According to DFT (r2SCAN), HfSn [Pm-3m] has a density of states within about 0.2 eV of the Fermi energy of 1.176 states/eV per atom and an average Fermi velocity of 3.724 10⁵ m/s.
According to DFT (PBEsol), FeB [Pnma] (-2.4% uniaxial strain along [010]) has a distance from B to its farthest first-shell neighbor of 1.772 Å and an average lateral strain of 0.958 %.
According to DFT (PBE), Hf2GeO6 [I4/mmm] (remark: doubtful: it includes the strain energy of another functional's geometry) has a formation energy per atom of -2.50 eV per atom.
At the PET-OMat-S (machine-learned potential) level, Sc$_2$InAlN$_4$ [#12] (remark: without LO-TO splitting) shows a highest optical phonon frequency at Γ of 632 cm^-1.
At the DFT (PBE) level, MgLu$_2$TiO$_6$ [#123] (remark: doubtful: it includes the strain energy of another functional's geometry) shows a formation energy per atom of -2.78 eV per atom.
According to DFT (PBEsol), Pt$_3$Ta$_2$Se$_8$ [#55] has a calculated direct band gap of 0.529 eV.
At the DFT (PBEsol) level, GaScN$_2$ [#156] shows a calculated band gap E$_g$ of 2.15 eV.
According to DFT (PBEsol), ReO3-type WO$_3$ has a volume of 13.8 A^3/atom. Measurements on WO3 (P21/c) find a volume of 13.22 Å³/atom (diffraction).
At the DFT (PBEsol) level, MgCdZn$_2$S$_4$ [#156] (biaxially strained by -1% in the (0001) plane) shows a volume of 21.1 A^3/atom.
At the DFT (PBEsol) level, Ca$_3$Al [#225] shows a density of states within about 0.2 eV of the Fermi energy of 0.728 states/eV per atom, an average Fermi velocity of 3.880 10⁵ m/s, a G$_H$ of 15.94 GPa, an E$_{VRH}$ of 40.22 GPa, an elastic constant C$_{11}$ of 37.58 GPa and an elastic constant C$_{12}$ of 23.37 GPa.
According to DFT (PBEsol), cassiterite (SnO$_2$) (uniaxial strain ε = +0.75% along [100]) (remark: doubtful) has a wavenumber of the lowest-lying optical phonon at the Brillouin zone centre (negative if imaginary) of 105.3 cm^-1.
According to DFT (r2SCAN), MgCd$_5$S$_6$ [#157] (uniaxial strain ε = +1% along [0001]) has a volume of 25.0 A^3/atom.
At the DFT (PBEsol) level, Cs$_2$YAgCl$_6$ [#225] shows a volumetric mass density of 3.799 g/cm³, an average nearest-neighbor distance of 2.839 Å, a unit cell dimension a of 10.57 Å and an Y-site bond length averaged over the 6 nearest neighbours of 2.606 Å. Experimentally, it has a = 10.693 Å (elpasolite (cubic K2NaAlF6 type), powder X-ray diffraction).
At the PET-OMat-S (machine-learned potential) level, Pb$_6$OTe$_5$ [#12] (biaxially strained by +2.4% in the (001) plane) shows a volume of 34.8 A^3/atom.
At the rev-vdW-DF2 level, TiSeTe [#187] (biaxially strained by -1.5% in the (0001) plane) shows a strain perpendicular to the (0001) plane of 1.366 %.
At the PET-OMat-S (machine-learned potential) level, GaAlO3 [Cm] shows a volume of 10.3 A^3/atom.
According to PBE+D3(BJ), ZnSiN$_2$ [#187] has a density of states within about 0.2 eV of the Fermi energy of 0.273 states/eV per atom and an average Fermi velocity of 5.004 10⁵ m/s.
According to DFT (r2SCAN), Nb$_8$CN$_7$ [#12] (uniaxial strain ε = +1% along [100]) has a volume of 10.8 A^3/atom.
According to DFT (PBE), TiCr$_2$Ge$_6$ [#21] has a density of states within about 0.2 eV of the Fermi energy of 0.383 states/eV per atom, a near-E$_F$ spin polarization of -9.79 % and a max. atomic spin moment m$_s$ of 1.140 μ_B.
At the DFT (PBEsol) level, Al2AsP [R3m] (+1.5% biaxial strain in the (11-20) plane) shows a static k value of 11.2.
At the DFT (PBEsol) level, Sc$_2$InAl$_3$N$_6$ [#8] (biaxially strained by -4.5% in the (001) plane) shows a calculated direct band gap of 1.831 eV.
According to DFT (r2SCAN), HfTiCSi [#160] (biaxially strained by +3% in the (0001) plane) has a unit cell dimension a of 3.278 Å, a length of lattice vector c of 19.03 Å, a volumetric mass density of 7.493 g/cm³, an average nearest-neighbor distance of 2.341 Å, a shortest Ti–X distance (X in the first shell) of 2.208 Å and a distance from Ti to its farthest first-shell neighbor of 2.208 Å.
At the DFT (PBE) level, PdPt$_3$Ge$_2$Si$_2$ [#6] (biaxially strained by -1.2% in the (001) plane) shows a unit cell dimension a of 5.728 Å, a lattice constant b of 3.585 Å, a length of lattice vector c of 6.192 Å, a volumetric mass density of 11.66 g/cm³, an average nearest-neighbor distance of 2.471 Å and a shortest Si–X distance (X in the first shell) of 2.427 Å.
At the hybrid DFT (HSE06) level, CuAlCl4 [P2/m] (+2.4% uniaxial strain along [100]) shows a calculated direct band gap of 3.655 eV. In the lab, unstrained CuAlCl4 (P-42c) shows an optical gap of 4.39 eV (powder, diffuse reflectance).